First-principles data

Ti<sub>2</sub>Al<sub>3</sub>Pt<sub>3</sub> in R-3m, No. 166 (1/1 superlattice) was studied in PET-OMat-S (machine-learned potential), where its heat of formation equals -0.8 eV/atom. Within r²SCAN, ScTlCu<sub>2</sub>O<sub>4</sub> in P-6m2, No. 187 (2/2 superlattice) is found to have a heat of formation of -1.6 eV/atom. When Lu (P63/mmc) is measured, the volume is 29.69 Å³/atom (diffraction). Within r²SCAN, hexagonal close-packed lutecium is found to have a volume per atom of 29 Å^3/atom. Within TM, Ti2Pb in Cmcm is found to have a calculated E<sub>g</sub> of 0.0 eV. MoWRhCo in Pmmm (2 + 2 superlattice) was studied in PBEsol, where its heat of formation equals -0.1 eV/atom. Within PBEsol, HfZrNi<sub>4</sub>Si<sub>4</sub> in Cmmm, No. 65 (1/1 superlattice) is found to have a volume per atom of 13 Å^3/atom. An isolated sheet of silicon(IV) sulfide (SiS<sub>2</sub>) (parallel bilayer, S-on-S stacking) was studied in r2SCAN+D4, where its IP equals 6.7 eV. Cs<sub>3</sub>RbSn<sub>4</sub>Sb<sub>4</sub> in Cm, No. 8 was studied in r2SCAN-L (remark: doubtful: it includes the strain energy of another functional's geometry), where its heat of formation equals -0.4 eV/atom. Within PBEsol, Y<sub>2</sub>N in P6<sub>3</sub>mc, No. 186 is found to have a volume per atom of 20 Å^3/atom. Rb2AlGaS4 in Pm (2 + 2 superlattice) was studied in TASK, where its calculated E<sub>g</sub> equals 4.7 eV. Within PET-OMat-S (machine-learned potential), Zr<sub>3</sub>SiC in Cmcm, No. 63 is found to have an incompressibility of 148 GPa. MgMnSe<sub>2</sub> in P4/nmm, No. 129 (4/4 superlattice) was studied in HISS (remark: not the ground state), where its calculated E<sub>g</sub> equals 1.7 eV. TiNbC in P3m1, No. 156 (1/1 superlattice) was studied in r²SCAN, where its volume per atom equals 14 Å^3/atom. TiAg in Pmma, No. 51 was studied in PBEsol, where its D(E) averaged from about 0.4 eV below to about 0.4 eV above E<sub>F</sub> equals 1.171 states/eV per atom, its degree of spin polarisation around E<sub>F</sub> equals -0.72 % and its maximum local spin moment equals 0.311 μ_B. LaAuCuGaSn in Pma2, No. 28 (2/2 superlattice) was studied in PET-OMat-S (machine-learned potential), where its arithmetic mean of the Voigt and Reuss shear moduli equals 32.51 GPa, its isotropic Young's modulus in the Voigt–Reuss–Hill (VRH) scheme equals 85.86 GPa, its isotropic Poisson ratio (VRH) equals 0.321, its longitudinal acoustic velocity (polycrystalline average) equals 3.684 km s⁻¹, its polycrystalline transverse sound velocity equals 1.893 km s⁻¹ and its Debye temperature from elastic wave velocities equals 226.9 K. Within LDA, NbNi<sub>2</sub> in Fd-3m, No. 227 is found to have a D(E) averaged from about 0.4 eV below to about 0.4 eV above E<sub>F</sub> of 1.431 states/eV per atom. M-yttrium orthoniobate was studied in PBEsol, where its heat of formation equals -3.3 eV/atom. Within rMS-RPBEl, Ti<sub>2</sub>WAl<sub>2</sub>Ga in C2/m, No. 12 is found to have a heat of formation of -0.3 eV/atom. Within PBEsol, Ti4Ga2GeC in P-3m1 (1 + 1 superlattice) is found to have a heat of formation of -0.6 eV/atom. Within HSE06, BaAuP in I-4m2, No. 119 is found to have a calculated E<sub>g</sub> of 0.0 eV. Within BEEF-vdW, Ta3Ti3WIr5 in Cmmm (2 + 2 superlattice) (remark: doubtful: it includes the strain energy of another functional's geometry) is found to have a heat of formation of -0.6 eV/atom. MoCr5AlGa in Pmm2 (1 + 1 superlattice) was studied in LDA, where its D(E) averaged from about 0.4 eV below to about 0.4 eV above E<sub>F</sub> equals 0.663 states/eV per atom. BiInP2 in R3m was studied in PBEsol, where its D(E) averaged from about 0.4 eV below to about 0.4 eV above E<sub>F</sub> equals 0.423 states/eV per atom. FeMoCoPt in P4/nmm (1 + 1 superlattice) was studied in WC, where its magnetization M equals 0.9 Bohr magnetons per atom.